DFT results

In experiments on BaO (Fm-3m), the highest zone-centre phonon is 146 cm⁻¹ (infrared TO mode). Within PBE+D3, rock-salt BaO (Fm-3m) (remark: without LO-TO splitting) is found to have a highest optical phonon frequency at Γ of 88 cm^-1. Measurements on NaNO2 (Imm2) find a highest zone-centre phonon of 1320 cm⁻¹ (ferroelectric, 298 K, nu1 internal mode, A1; only TO frequencies listed). NaNO2 (Imm2) was studied in rev-vdW-DF2 (remark: without LO-TO splitting), where its highest optical phonon frequency at Γ equals 1308 cm^-1.